First-principles data

When Cs₂AgSbCl₆ double perovskite in Fm3̄m, No. 225 is calculated with r²SCAN-L, the ΔH_f is -1.48 eV/atom.

When pyrite-type NiS₂ is calculated with HSEsol, the isotropic shear modulus is 74.5 GPa, the tensile modulus (isotropic) is 179 GPa, the Poisson's ratio (polycrystalline average) is 0.201, the elastic stiffness constant C11 is 206 GPa, the elastic stiffness constant C12 is 46.6 GPa and the elastic stiffness constant C13 is 46.6 GPa.

When Ba₂SmInTe₅ in Cmc2₁, No. 36 (on the r2SCAN+rVV10 structure) is calculated with DD-r²SCANH (remark: 4f levels left out), the calculated VBM–CBM gap is 1.62 eV.

We ran HSE06+D3 on MgGa₂S₄ in C2/c, No. 15 and found that its cell volume per atom is 20.1 Å3/atom. Measurements on it find a volume of 20.81 Å³/atom (diffraction).

When chalcopyrite CuGaSe₂ in I4̄2d, No. 122 is calculated with RPBE, the calculated VBM–CBM gap is 0.00 eV. In the lab, it shows a band gap of 1.68 eV (chalcopyrite, 300 K).

When CdI2-type MnI₂ is calculated with DFT (LDA), the cell volume per atom is 30.1 Å3/atom.

We ran DFT-PBE on ZnWO4 in P2/c and found that its bulk modulus is 129 GPa. When ZnWO4 (P2/c) is measured, the bulk modulus is 145 GPa (wolframite).

We ran DFT (LDA) on body-centered cubic Ta and found that its net magnetic moment μ is 0.00 μ_B/atom.

We ran QSGW with the vertex on α-BaZn₂As₂ (on the r2SCAN structure) and found that its calculated minimum direct band gap is 1.09 eV.

When spinel CoCr2O4 in Fd-3m is calculated with HSE06+D3 (remark: D3 may have made this false), the cell volume per atom is 10.1 Å3/atom. Measurements on it find a volume of 10.34 Å³/atom (diffraction).

We ran vdW-DF3-opt2 on alpha-CaB₄O₇ and found that its lattice parameter a is 7.780 Å, its unit-cell edge length b is 9.887 Å, its unit-cell edge length c is 14.406 Å and its unit-cell angle β is 121.67 degrees.

We ran revTPSS on CoP₃ in Im3̄, No. 204 and found that its bulk modulus is 159 GPa. When it is measured, the bulk modulus is 152 GPa (skutterudite).